DFT results

La2O6S (space group C2/c, monoclinic); revPBE; theoretical bandgap 4.64 eV [measured: band gap 5.3 eV (monoclinic)]
beryl (Al2Be3O18Si6); revPBE; theoretical bandgap 5.38 eV [measured: band gap 8.9 eV (single crystal, 300 K, estimate from VUV reflection and luminescence excitation spectra)]
NdTe2 (space group P4/nmm, tetragonal); vdW-DF-cx (remark: 4f levels left out); theoretical bandgap 0.00 eV [measured: band gap 0.48 eV]
NaCl-type LuN; RPBE; theoretical bandgap 0.00 eV [measured: band gap 1.55 eV (rock-salt)]
B6P (space group R-3m, rhombohedral); AM05; theoretical bandgap 2.41 eV [measured: band gap 3.3 eV (300 K, indirect)]
NaP2S6Sm (space group P21/c, monoclinic), structure from r2SCAN relaxation; HSE06 (remark: 4f levels left out); theoretical bandgap 3.75 eV
ZrGeO4 (space group I41/a); HSEsol; theoretical bandgap 5.88 eV
Cu2Rb2S4Ti (space group P42/mcm, tetragonal); HSE06; theoretical bandgap 2.63 eV [measured: band gap 2.19 eV (optical absorption)]